formula; space group; case; method; remark; result; observed
Ti2MoC2; P-6m2; -; r2SCAN; -; "lattice constant a 3.080 Å; lattice constant c 14.82 Å; density 5.886 g/cm³; mean distance to the nearest neighbour 2.099 Å"; -
C2H6Hg2O6S2; C2/c; P = 3 GPa; r2SCAN+D3(BJ); -; "lattice constant a 14.26 Å; lattice constant b 7.988 Å; lattice constant c 8.621 Å; density 4.915 g/cm³; mean distance to the nearest neighbour 1.384 Å; shortest distance from Hg to its first shell of neighbours 2.254 Å"; -
Pb3O4; Pbam; at 3 GPa; HSE06; -; "lattice constant a 6.800 Å; lattice constant b 9.786 Å; lattice constant c 3.404 Å; density 10.05 g/cm³; mean distance to the nearest neighbour 2.202 Å; shortest distance from Pb to its first shell of neighbours 2.132 Å"; Pb3O4 (minium, P42/mbc) at ambient pressure: density = 8.926 g/cm³ (298 K, X-ray density)
C3Si7; Cm; (001)-plane biaxial strain: +2.4%; r2SCAN; -; "lattice constant a 11.70 Å; lattice constant b 3.379 Å; lattice constant c 8.330 Å; density 2.745 g/cm³; mean distance to the nearest neighbour 2.009 Å; shortest distance from C to its first shell of neighbours 1.897 Å"; -
Pb6CdS7; I4/mmm; -; r2SCAN; -; "lattice constant a 4.201 Å; lattice constant c 41.28 Å; density 7.200 g/cm³; mean distance to the nearest neighbour 2.782 Å; shortest distance from Cd to its first shell of neighbours 2.613 Å; longest distance from Cd to its first shell of neighbours 2.971 Å"; -
MnNi5Ga6; Immm; -; PBEsol; not the ground state; "lattice constant a 4.000 Å; lattice constant b 5.934 Å; lattice constant c 12.11 Å; density 8.859 g/cm³; mean distance to the nearest neighbour 2.467 Å; shortest distance from Ga to its first shell of neighbours 2.455 Å"; -
Hf4ZnGaN2; P-6m2; -; r2SCAN; -; "lattice constant a 3.207 Å; lattice constant c 13.78 Å; density 11.86 g/cm³; mean distance to the nearest neighbour 2.390 Å; shortest distance from N to its first shell of neighbours 2.223 Å; longest distance from N to its first shell of neighbours 2.240 Å"; -
GdNi3In6; Pmmn; -; PBE+U; -; "lattice constant a 4.317 Å; lattice constant b 7.689 Å; lattice constant c 12.08 Å"; -
Ag2MgSiO4; I-4; -; HSE06; -; "lattice constant a 4.971 Å; lattice constant c 8.463 Å; density 5.274 g/cm³; mean distance to the nearest neighbour 1.866 Å; shortest distance from Mg to its first shell of neighbours 1.947 Å; longest distance from Mg to its first shell of neighbours 1.947 Å"; -
Au7In2Ga2; C2/m; -; PBEsol; -; "lattice constant a 12.03 Å; lattice constant b 8.862 Å; lattice constant c 4.220 Å; density 13.60 g/cm³; mean distance to the nearest neighbour 2.625 Å; β of the conventional cell 108.4 °"; -
ordered Pb2CdTe0.5S0.5Se2; C2; (100)-plane biaxial strain: +1.6%; HSE06; -; "lattice constant a 7.402 Å; lattice constant b 12.99 Å; lattice constant c 7.573 Å; density 7.471 g/cm³; mean distance to the nearest neighbour 2.861 Å; shortest distance from Se to its first shell of neighbours 2.754 Å"; -
corundum-type Mg4Ta2O9; P-3c1; (0001)-plane biaxial strain: +1.5%; HSE06; -; "lattice constant a 5.231 Å; lattice constant c 13.91 Å; density 6.078 g/cm³; mean distance to the nearest neighbour 1.979 Å; shortest distance from Ta to its first shell of neighbours 1.905 Å; longest distance from Ta to its first shell of neighbours 2.117 Å"; unstrained Mg4Ta2O9 (P-3c1): a = 5.161, c = 14.043 Å
Fe6In2SnPb3; Imm2; P = 9 GPa; r2SCAN; not the ground state; "lattice constant a 5.243 Å; lattice constant b 8.918 Å; lattice constant c 9.088 Å; density 10.20 g/cm³; mean distance to the nearest neighbour 2.622 Å; shortest distance from In to its first shell of neighbours 2.622 Å"; -
UPt2Sn; P63/mmc; -; PBEsol; -; "lattice constant a 4.129 Å; lattice constant c 11.43 Å; density 14.70 g/cm³; mean distance to the nearest neighbour 2.771 Å; shortest distance from Pt to its first shell of neighbours 2.763 Å; longest distance from Pt to its first shell of neighbours 2.795 Å"; -
YRu2Zn3; P6/mmm; -; r2SCAN; -; "lattice constant a 5.162 Å; lattice constant c 4.258 Å; density 8.232 g/cm³; mean distance to the nearest neighbour 2.654 Å"; -
CsLuCl2Br2; R3m; P = 1.5 GPa; r2SCAN; -; "lattice constant a 5.006 Å; lattice constant c 26.49 Å; density 4.666 g/cm³; mean distance to the nearest neighbour 2.839 Å; shortest distance from Lu to its first shell of neighbours 2.554 Å; longest distance from Lu to its first shell of neighbours 2.944 Å"; -
MnTe; P63/mmc; -; PBEsol; -; "lattice constant a 3.990 Å; density 7.050 g/cm³; mean distance to the nearest neighbour 2.782 Å; shortest distance from Te to its first shell of neighbours 2.782 Å; longest distance from Te to its first shell of neighbours 2.782 Å"; a = 4.147, c = 6.711 Å (α, NiAs type, 298 K), density = 6 g/cm³ (hexagonal, 298 K)
Ag4In3; I4/mmm; at 20 GPa; r2SCAN; -; "lattice constant a 3.430 Å; lattice constant c 20.15 Å; density 10.87 g/cm³; mean distance to the nearest neighbour 2.787 Å; shortest distance from In to its first shell of neighbours 2.778 Å; longest distance from In to its first shell of neighbours 3.028 Å"; -
ordered W0.5Mo0.5S0.5Se1.5; P21/m; P = 0.5 GPa; r2SCAN+D3(BJ); -; "lattice constant a 5.649 Å; lattice constant b 3.264 Å; lattice constant c 12.82 Å; density 7.712 g/cm³; mean distance to the nearest neighbour 2.461 Å; shortest distance from Mo to its first shell of neighbours 2.410 Å"; -
ordered IrIn0.2Al0.8; P4/mmm; -; r2SCAN; -; "lattice constant a 2.980 Å; lattice constant c 15.88 Å; density 13.93 g/cm³; mean distance to the nearest neighbour 2.595 Å"; -
FeAg2CuO4; P2/m; -; PBEsol; -; "lattice constant a 5.317 Å; lattice constant b 2.841 Å; lattice constant c 6.374 Å; density 7.227 g/cm³; mean distance to the nearest neighbour 1.940 Å; β of the conventional cell 107.7 °"; -
TaAs2SbO10; Fmm2; P = 8 GPa; r2SCAN; -; "lattice constant a 6.938 Å; lattice constant b 7.160 Å; lattice constant c 12.13 Å; density 6.750 g/cm³; mean distance to the nearest neighbour 1.806 Å; mean distance from the Sb site to its 6 nearest neighbours 1.940 Å"; -
Nb3B4; Immm; -; r2SCAN; -; "lattice constant a 3.144 Å; lattice constant b 3.301 Å; lattice constant c 14.10 Å; density 7.309 g/cm³; mean distance to the nearest neighbour 2.071 Å; shortest distance from B to its first shell of neighbours 1.811 Å"; a = 3.137, b = 3.305, c = 14.82 Å (diffraction, on the paper's own axes), density = 7.28 g/cm³ (orthorhombic, theoretical density)
Au2CoSn; F-43m; -; r2SCAN; -; "lattice constant a 6.556 Å; density 13.47 g/cm³; mean distance to the nearest neighbour 2.839 Å"; -